optB88-vdW run on Mn6AlGaC2 (space group No. 225), non-spin-polarized finished: electronic density of states near the Fermi level (within about 0.2 eV) = 1.856 states/eV per atom
PBEsol run on strontium gallium tantalate (space group No. 87), -3% strain applied along the [001] axis finished: lattice parameter a = 5.608 angstrom, c-axis length = 7.697 angstrom, D_calc = 7.160 g/cm³, mean NN distance = 2.081 angstrom, distance from oxygen to the closest atom in its first coordination shell = 1.900 angstrom, maximum first-shell bond length around oxygen = 2.005 angstrom [expt.: unstrained Sr2GaTaO6 (I4/m): a = 5.577 Å (X-ray powder diffraction)]